Simulation summary

We ran Boltzmann equation in r²SCAN+U on CsRbNi2Cr3O12 (space group P213) (temperature: 300) and found that its mode-averaged phonon linewidth normalized by frequency at room temperature in r2SCAN with a Hubbard U correction is 5.0 % and its fraction of the lattice thermal conductivity from wave-like tunneling at room temperature in r2SCAN with a Hubbard U correction is 53 %. We ran DFT-PBEsol on the (10-1) surface of Ca5Sm2Rh (space group C2/m) and found that its surface energy σ is 0.55 J/m2. When Th4CHS (space group Imma) is calculated with DFT-r2SCAN, the bulk modulus B0 is 86 GPa. When KNbS2 (space group R3m) is calculated with DD-r²SCANH with spin-orbit coupling, the computed Eg is 1.25 eV. When Mn2Ge (space group P-62m) is calculated with DFT-r2SCAN, the bulk modulus B0 is 123 GPa. When Cu4AgBe3 (space group P4/mmm) is calculated with DFT-r2SCAN, the G-modulus is 64 GPa and the E is 167 GPa. We ran r²SCAN+U on Li16Hf8WMo7O48 (space group P1) and found that its magnetic moment is 0.00 Bohr magnetons per atom. We ran DFT-PBEsol on Zr4NbGe2Si (space group I4/mcm) and found that its computed Eg is 0.00 eV. We ran HSE06 with spin-orbit coupling where it matters, at 300 K on Mg2ZnAs2 (space group Fdd2) (carriers: both) and found that its m*_DOS,e (HSE06) is 0.31 m_e and its HSE06 hole DOS mass is 0.34 m_e. As measured, Zn4B6O13 (I-43m) has a band gap of 5.71 eV (UV cutoff edge in transmission). We ran DFT-HSE06 on Zn4B6O13 (space group I-43m) and found that its computed Eg is 5.48 eV. When LiIr2Sn3 (space group P63/mmc) is calculated with r²SCAN, with independent particles, the film extinction coefficient at 193 nm is 2.46, the 193 nm refractive index (RI) of the film is 1.76 and the layer thickness d (OD = 3, λ = 193 nm) is 43 nm. When K3SnBi2 (space group Cmcm) is calculated with r²SCAN+rVV10, the G-modulus is 19 GPa and the E is 45 GPa. When KHo2CuO4 (space group P-3m1) is calculated with DFT-r2SCAN, the formation energy per atom is -2.84 eV/atom. When Sr6Mg23Ag (space group Fm-3m) is calculated with a learned potential, at 300 K with vibrations, on a structure that the potential relaxed and DFT didn't, the vibrationally corrected equilibrium volume at room temperature (machine learning interatomic potential) is 28.22 A^3/atom. We ran DFT-r2SCAN on GaGe2Si4As (space group R3m) (temperature: 300) and found that its lattice thermal conductivity along [001] at room temperature obtained by solving the BTE with r2SCAN force constants is 35.73 W/m-K. When LaMnAsO6 (space group P312) is calculated with DFT-r2SCAN, the G-modulus is 67 GPa and the E is 177 GPa. When Pd5Ag3Au4 (space group P-4m2) is calculated with DFT-r2SCAN, the ρ is 13.94 g cm⁻³, the ΔE vs. competing phases is -7 meV/atom, the cohesive energy is 3.67 eV/atom and the total density of states (TDOS) at EF is 0.19 per eV per atom. We ran DFT-r2SCAN on Ag6TeO12 (space group R-3) and found that its formation energy per atom is -0.14 eV/atom. We ran phonons alone in r²SCAN, at 300 K on AlZr6N4 (space group Cmcm) and found that its electronic mean free path ℓ at room temperature calculated with r²SCAN is 3.6 nm. We ran DFT-r2SCAN on Ta2V3Si (space group P63/mmc) and found that its line resistivity at 8 nm linewidth and 300 K (square cross-section, r2SCAN) is 58.4 μΩ-cm. When Li3Cd(221) (space group Pm-3m) is calculated with DFT-r2SCAN, the surface energy σ is 0.57 J/m2. We ran r²SCAN with spin-orbit coupling on AgAuSe (space group Cmme) and found that its E_inv (r2SCAN, negative for inverted bands) is 1.27 eV. When Cu6Sn4Si6P12S (space group I-43m) is calculated with DFT-r2SCAN, the computed Eg is 0.84 eV. When the (110) surface of CsW2(NO2)F14 (space group Pa-3) is calculated with r²SCAN+rVV10, the surface energy σ is 0.14 J/m2.